First-principles data

Q: What does r2SCAN+rVV10 give for the In₃GaBi₄(311) surface [#215]?
A: The surface energy is 0.5 J/m2.

Task: estimate the Boltzmann equation in the hybrid HSE06 result for Ag2Al2SeS3 [C2] (temperature: 300).
Answer: mean lattice thermal conductivity at 300 K by the Boltzmann equation in HSE06 1.24 W/(m K), lattice thermal conductivity in its worst direction at 300 K by the Boltzmann equation in HSE06 1.12 W/(m K), ratio of the best direction's lattice thermal conductivity to the worst's at 300 K by the Boltzmann equation in HSE06 1.23, mean width of the phonons, as a share of their frequency, at 300 K by the Boltzmann equation in HSE06 4.14 % and share of the lattice thermal conductivity that is tunnelling between modes at 300 K by the Boltzmann equation in HSE06 11.78 %

As measured, VS (Pnma) has a volume of 14.11 Å³/atom (diffraction).
Task: estimate the r²SCAN result for VS [Pnma] (no spin).
Answer: volume 14 Å³/atom

Q: What does GGA-PBEsol give for B4 magnesium sulphide?
A: The largest longitudinal piezoelectric stress coefficient is 0.69 C/m², the largest longitudinal piezoelectric strain coefficient is 17.9 pC/N, the largest longitudinal piezoelectric voltage coefficient is 221.4 mV m/N, the largest piezoelectric shear coefficient is 22.2 pC/N, the hydrostatic piezoelectric coefficient is 2.1 pC/N and the largest coupling of a longitudinal thickness vibration is 8.8 %.

Q: What does r²SCAN give for ScHfSi₂ [#38]?
A: The magnetic moment is 0.0 μB/atom.

Q: What does r2SCAN+U with the gap of HSE06, with independent particles give for KCu₂H₃P₂O₈F₂ [#12]?
A: The film's extinction coefficient k at 193 nm is 0.18 and the film's refractive index n at 193 nm is 1.63.

Q: What does r2SCANh give for Li₃B₃As₂O₉ [#14]?
A: The electronic permittivity is 3.09, the lowest optical vibration at Γ is 52 cm⁻¹ and the highest vibration at Γ, with the longitudinal shift is 1589 cm⁻¹.

Q: What does r2SCANh give for Ag₂InGaO₄ [#12]?
A: The magnetic moment is 0.0 μB/atom.